Task: estimate the DFT-r2SCAN result for BePo (P63mc) (temperature: 300).
Answer: lattice contribution to the thermal conductivity at 300 K, maximized over direction (Boltzmann equation, r2SCAN functional) 36.72 W/(m K), average lattice thermal conductivity κ$_L$ at 300 K without isotope scattering (Boltzmann transport equation, r2SCAN) 36.18 W/(m K), proportion of heat-carrying phonon scattering due to four-phonon interactions in an r2SCAN BTE calculation at 300 K 10.2 %, phonon mean free path at 50% cumulative lattice thermal conductivity at 300 K (BTE, r2SCAN) 116.0 nm, lattice thermal conductivity κ$_a$ at 300 K from r2SCAN BTE calculations 36.72 W/(m K) and b-axis κ$_l$ at T = 300 K obtained by solving the BTE with the r²SCAN functional 36.72 W/(m K)

Task: estimate the r²SCAN+rVV10 result for rhombohedral Bi1 Si1 Te3 (R$\bar{3}$) (temperature: 300).
Answer: lattice contribution to the thermal conductivity at 300 K, maximized over direction (Boltzmann equation, r2SCAN functional) 2.75 W/(m K), average lattice thermal conductivity κ$_L$ at 300 K without isotope scattering (Boltzmann transport equation, r2SCAN) 2.10 W/(m K), proportion of heat-carrying phonon scattering due to four-phonon interactions in an r2SCAN BTE calculation at 300 K 7.1 %, phonon mean free path at 50% cumulative lattice thermal conductivity at 300 K (BTE, r2SCAN) 51.5 nm, lattice thermal conductivity κ$_a$ at 300 K from r2SCAN BTE calculations 2.75 W/(m K) and b-axis κ$_l$ at T = 300 K obtained by solving the BTE with the r²SCAN functional 2.75 W/(m K)
Measurements on it find a thermal conductivity of 1.01 W/(m K) (polycrystal, 310 K, less the electrons' part).

Q: What does DFT-r2SCAN give for tetragonal Be1 Cd1 O2 (I$\bar{4}$2d)?
A: The lattice contribution to the thermal conductivity at 300 K, maximized over direction (Boltzmann equation, r2SCAN functional) is 8.99 W/(m K).

Q: What does r²SCAN+rVV10 give for orthorhombic digallium pentatelluride (Ga$_2$Te$_5$) (Cmc2$_1$)?
A: The lattice contribution to the thermal conductivity at 300 K, maximized over direction (Boltzmann equation, r2SCAN functional) is 5.91 W/(m K).

Task: estimate the r²SCAN+rVV10 result for hexagonal S6 Ta3 Y1 (P6$_3$22) (temperature: 300).
Answer: lattice contribution to the thermal conductivity at 300 K, maximized over direction (Boltzmann equation, r2SCAN functional) 18.78 W/(m K), average lattice thermal conductivity κ$_L$ at 300 K without isotope scattering (Boltzmann transport equation, r2SCAN) 14.87 W/(m K), proportion of heat-carrying phonon scattering due to four-phonon interactions in an r2SCAN BTE calculation at 300 K 4.2 %, phonon mean free path at 50% cumulative lattice thermal conductivity at 300 K (BTE, r2SCAN) 106.2 nm, lattice thermal conductivity κ$_a$ at 300 K from r2SCAN BTE calculations 18.78 W/(m K) and b-axis κ$_l$ at T = 300 K obtained by solving the BTE with the r²SCAN functional 18.78 W/(m K)

Task: estimate the DFT-r2SCAN result for MgRhIrS4 (Imma) (temperature: 300).
Answer: lattice contribution to the thermal conductivity at 300 K, maximized over direction (Boltzmann equation, r2SCAN functional) 26.73 W/(m K), average lattice thermal conductivity κ$_L$ at 300 K without isotope scattering (Boltzmann transport equation, r2SCAN) 24.02 W/(m K), proportion of heat-carrying phonon scattering due to four-phonon interactions in an r2SCAN BTE calculation at 300 K 2.7 %, phonon mean free path at 50% cumulative lattice thermal conductivity at 300 K (BTE, r2SCAN) 201.8 nm, lattice thermal conductivity κ$_a$ at 300 K from r2SCAN BTE calculations 26.73 W/(m K) and b-axis κ$_l$ at T = 300 K obtained by solving the BTE with the r²SCAN functional 21.99 W/(m K)

Q: What does r²SCAN+rVV10 give for tetragonal cadmium diarsenide (CdAs$_2$) (I4$_1$22)?
A: The lattice contribution to the thermal conductivity at 300 K, maximized over direction (Boltzmann equation, r2SCAN functional) is 5.51 W/(m K).

Q: What does r²SCAN+rVV10 give for rhombohedral In1 N1 S1 Zn1 (R3m) (temperature: 300, grain: 20)?
A: The lattice contribution to the thermal conductivity at 300 K, maximized over direction (Boltzmann equation, r2SCAN functional) is 35.45 W/(m K), the average lattice thermal conductivity κ$_L$ at 300 K without isotope scattering (Boltzmann transport equation, r2SCAN) is 31.51 W/(m K), the proportion of heat-carrying phonon scattering due to four-phonon interactions in an r2SCAN BTE calculation at 300 K is 15.0 %, the phonon mean free path at 50% cumulative lattice thermal conductivity at 300 K (BTE, r2SCAN) is 249.7 nm, the lattice thermal conductivity κ$_a$ at 300 K from r2SCAN BTE calculations is 35.45 W/(m K) and the b-axis κ$_l$ at T = 300 K obtained by solving the BTE with the r²SCAN functional is 35.45 W/(m K).